Computed values

Compound, Symmetry, Case, Functional, Remark, Result, experiment
Fe3 Li4 Mo1 P4, #38, "(100) biaxial strain, ε∥ = -3%, ε⊥ = 0", PBE, doubtful, energy relative to the unstrained cell 15.54 meV/atom, -
Cd2Mn3O8, C2/m, -, PET-OMat-S (machine-learned potential), -, volume 11.9 Å³ per atom, volume 11.22 Å³/atom (diffraction)
C1 Pb2 Si1, #160, -, MACE-MPA-0 (machine-learned potential), doubtful: it relaxed to a cell whose proportions differ from the given one's by over 8%, lowest optical phonon at the zone centre (negative if imaginary) 40.47 cm⁻¹, -
Al6 Co2 Cu1 Ni1 Ti2, #25, -, r²SCAN, -, density of states within about 0.4 eV of the Fermi level 0.641 states/eV per atom, -
Cd1 F1 P1 Sr1, #129, constrained to the BaCdPF lattice, B3LYP, -, calculated smallest direct gap 2.049 eV, -
cubic KNbO₃, -, -, r²SCAN, -, volume 12.8 Å³ per atom, KNbO3 (P4mm): volume 12.98 Å³/atom (diffraction)
Al1 As1 N3 Sb3, #156, -, r²SCAN, doubtful: it includes the strain energy of another functional's geometry, energy of formation 0.13 eV per atom, -
Hf1 N4 Nb2 Ta1, #123, -, SevenNet-0 (machine-learned potential), -, shear modulus (Hill average) 69.35 GPa; Young's modulus (Hill average) 191.6 GPa; elastic constant C11 437.7 GPa; elastic constant C12 285.0 GPa; elastic constant C13 201.1 GPa; elastic constant C33 283.6 GPa, -
Ca2 Co1 O6 Re1, #87, -, PBE+U, doubtful, largest spin moment on one atom 2.594 μB, -
Ca1 O6 Pb1 Ti2, #99, +1.2% [110] uniaxial strain, PBEsol, -, mean transverse strain -0.550 %, -
Ge1 N8 Si5, #6, +1.5% [010] uniaxial strain, PBE, -, calculated smallest direct gap 3.976 eV, -
fcc Pd, -, +0.5% [111] uniaxial strain, PBE, -, volume 15.3 Å³ per atom, unstrained Pd (Fm-3m): volume 14.75 Å³/atom (diffraction)
O7 P2 Pb2, #14, "(001) biaxial strain, ε∥ = +4.5%, ε⊥ = 0", PBEsol, -, "hole mass (harmonic mean over directions) 1.253 m_e; energy relative to the unstrained cell 10.28 meV/atom; mean in-plane stress, positive in tension 2.331 GPa", -
Co3Fe, Pm-3m, -, LDA, not the ground state, net moment 0.64 μB per atom, -
Al1 Co2 Cu1, #123, -, revPBE, -, net moment 0.34 μB per atom, -
Hf1 Ni1 Si2 Ta1, #119, -, PBEsol, -, density 10.18 g/cm³; mean distance to the nearest neighbour 2.475 Å; lattice constant a 3.786 Å; lattice constant c 10.80 Å; mean distance from the Ta site to its 8 nearest neighbours 2.565 Å, -
Nb1 O5 Ta1, #107, -, PBEsol, -, lattice constant a 5.231 Å; lattice constant c 9.584 Å; density 4.480 g/cm³; mean distance to the nearest neighbour 1.899 Å, -
Cd4SeTe3, C2/m, -, r²SCAN, -, volume 27.0 Å³ per atom, -
anatase TiO₂, #141, -, PBEsol, -, mean electron mass 0.56 electron masses, "electron mass 1 m_e (anatase, smallest effective mass, slightly oxygen-deficient)"
pyrite-type CoSe₂, -, +1% [111] uniaxial strain, PET-MAD-S 1.6 (machine-learned potential), -, volume 16.4 Å³ per atom, unstrained CoSe2 (Pa-3): volume 16.76 Å³/atom (diffraction)
HfPtSe4, P2/m, -, PBE+D3(BJ), -, bulk modulus 39 GPa, -
C1 Si1, #194, -, PBE, doubtful: it includes the strain energy of another functional's geometry, energy relative to the P63mc structure 781.5 meV/atom, -
N5 Sc3 Y2, #12, -, PBEsol, -, density 5.104 g/cm³; mean distance to the nearest neighbour 2.266 Å; lattice constant a 10.88 Å; lattice constant b 3.271 Å; lattice constant c 8.029 Å; β of the conventional cell 119.4 °, -
AlCu, Pm-3m, at 4 GPa, r²SCAN, -, volume 12.6 Å³ per atom, AlCu (C2/m) at ambient pressure: volume 14.03 Å³/atom (diffraction)
As2 Ho1 Ni1 Sr1, #36, -, PBE, -, volume 23.4 Å³ per atom, -
C1 Ge3 Si3 Sn1, #6, "(001) biaxial strain, ε∥ = +3%, ε⊥ = 0", optB88-vdW, -, density of states within about 0.2 eV of the Fermi level 0.137 states/eV per atom, -
Cd3 S2 Sn1 Te2, #123, at p = 0.5 GPa, PET-OMat-S (machine-learned potential), -, volume 25.9 Å³ per atom, -
SnSiO4, C2/m, +1% biaxial strain in the (100) plane, LDA, -, mean electron mass 0.54 electron masses, -
Se, #12, -, PBE+D3(BJ), -, density 5.973 g/cm³; mean distance to the nearest neighbour 2.665 Å; lattice constant a 6.726 Å; lattice constant b 3.790 Å; lattice constant c 5.169 Å; β of the conventional cell 91.24 °, "Se (hexagonal (metallic), P3121): density 4.79 g/cm³"
Ru2 Si3 W1 Zr3, #38, (100) in-plane biaxial strain of +0.5%, PBE, -, "density of states within about 0.2 eV of the Fermi level 0.381 states/eV per atom; energy relative to the unstrained cell 0.681 meV/atom; mean in-plane stress, positive in tension 1.476 GPa", -
Ba1 O6 Pb1 Ru2, #44, -, LDA, -, net moment 0.30 μB per atom, -
Cr1 O6 W1, #123, (001) in-plane biaxial strain of -2%, WC, -, net moment 0.02 μB per atom, -